First-principles data

Compound, Symmetry, System, Method, Remark, E_form [eV atom⁻¹], measured
GaAlPSb, P3m1, -, PET-MAD-S 1.6 (machine-learned potential), -, -0.30, -
Nb3Rh, Pm-3n, -, vdW-DF-cx, doubtful: it includes the strain energy of another functional's geometry, -0.26, -
CuGaSSe, Aem2, -, PET-OMAD-S (machine-learned potential), -, -0.50, -
AlPTe4, I222, -, DFT (PBEsol), doubtful: it includes the strain energy of another functional's geometry, 0.04, -
BaPI, Cc, -, DFT (PBE), -, -0.80, -
PbMgSSe, R3m, -, DFT (PBEsol), -, -0.91, -
NbMoSe2Te2, -, two-dimensional crystal, PET-OMat-S (machine-learned potential), -, -0.56, -
GeY2S4, I-4m2, -, DFT (PBEsol), doubtful: it includes the strain energy of another functional's geometry, -1.54, -
MoVSi2, Cmmm, -, PET-OMat-S (machine-learned potential), -, -0.16, -
2H-SiC, P63mc, started as wurtzite, DFT (PBEsol), -, -0.27, SiC (phase not stated): formation enthalpy = -65.3 kJ/mol (298 K)
ordered Hf0.5Ti0.5O2, C2/m, -, DFT (r2SCAN), -, -3.59, "HfTiO4 (orthorhombic alpha-PbO2 type, disordered, Pbcn): formation enthalpy = -2034 kJ/mol, or -3.513 eV/atom (powder, 298 K, oxide-melt solution calorimetry with tabulated oxide enthalpies)"
W2TaSnS8, P-6m2, -, MACE-MPA-0 (machine-learned potential), doubtful: it includes the strain energy of another functional's geometry, -0.61, -
K6CdCl8, Fm-3m, -, DFT (PBE), -, -1.84, -
Pb2NiV2O8, P21/m, -, PBE+U, -, -1.96, -
cubic lead hafnate, Pm-3m, started as Pm-3m, DFT (r2SCAN), doubtful: it includes the strain energy of another functional's geometry, -2.71, -
Zn2Cd2O3S, P4/mmm, -, DFT (PBE), -, -1.04, -
Cd5ZnS3Se3, P3m1, -, PBE+D4, -, -0.64, -
Ga7P6As, R3m, -, MS2, doubtful: it includes the strain energy of another functional's geometry, -0.41, -
SnAsO3, Fm-3m, -, DFT (PBEsol), -, -0.99, -
Cs2ZrF4Cl2, P4/mmm, -, DFT (r2SCAN), -, -2.82, -
CdSnSSe, R3m, -, SevenNet-l3i5 (machine-learned potential), -, -0.44, -
B2 rhodium aluminide, Pm-3m, -, DFT (PBE), -, -1.08, "formation enthalpy = -212.7 kJ/mol, or -1.102 eV/atom (powder, direct synthesis calorimetry)"
In6AlP3Sb4, R3m, -, DFT (PBE), -, -0.13, -
La3FeAl2O9, P4/mmm, -, DFT (r2SCAN), doubtful: it includes the strain energy of another functional's geometry, -3.33, -